hexagonal CuSe: theory against experiment

### Cohesive energy
| source | value | notes |
|---|---|---|
| RPA, on the r2SCAN structure | 3.01 eV/atom | calculated |
| r²SCAN | 3.39 eV/atom | calculated |
| r2SCAN+rVV10 | 3.58 eV/atom | calculated |
| expt. | 603 kJ/mol, or 3.12 eV per atom | heats of formation |

### Volume
| source | value | notes |
|---|---|---|
| r2SCAN+rVV10 | 19.58 Å³/atom | calculated |
| GGA-PBE | 20.58 Å³/atom | calculated |
| GGA-PBEsol | 19.45 Å³/atom | calculated |
| B3LYP | 21.5 Å³/atom | calculated |
| MACE-MPA-0 (a learned potential that was trained on PBE), at its own relaxed structure and not DFT's | 20.58 Å³/atom | calculated |
| HSE | 20.29 Å³/atom | calculated |
| revTPSS | 19.7 Å³/atom | calculated |
| PBE0 | 20.25 Å³/atom | calculated |
| DFT-LDA | 18.77 Å³/atom | calculated |
| BLYP | 22.05 Å³/atom | calculated |
| r²SCAN | 19.88 Å³/atom | calculated |
| r2SCAN+D3 | 19.49 Å³/atom | calculated |
| optB88-vdW | 20.59 Å³/atom | calculated |
| r2SCAN+D4 | 19.6 Å³/atom | calculated |
| expt. | 19.31 Å³/atom | diffraction |

### Lattice constant a
| source | value | notes |
|---|---|---|
| HSE06+D3 | 3.956 Å | calculated |
| vdW-DF3-opt2 | 4.005 Å | calculated |
| revPBE | 4.065 Å | calculated |
| r2SCANh | 3.99 Å | calculated |
| DFT-LDA | 3.909 Å | calculated |
| r²SCAN | 3.987 Å | calculated |
| AM05 | 3.965 Å | calculated |
| GGA-PBEsol | 3.96 Å | calculated |
| PBE+D3(BJ) | 3.984 Å | calculated |
| GGA-PBE | 4.03 Å | calculated |
| r2SCAN+D4 | 3.968 Å | calculated |
| rev-vdW-DF2 | 4.012 Å | calculated |
| PBE0 | 4.019 Å | calculated |
| vdW-DF2 | 4.166 Å | calculated |
| expt. | 3.94 Å | covellite type (B18) |
| expt. | 3.93 Å | klockmannite |
| expt. | 3.938 Å | klockmannite |
| expt. | 3.939 Å | powder, X-ray diffraction |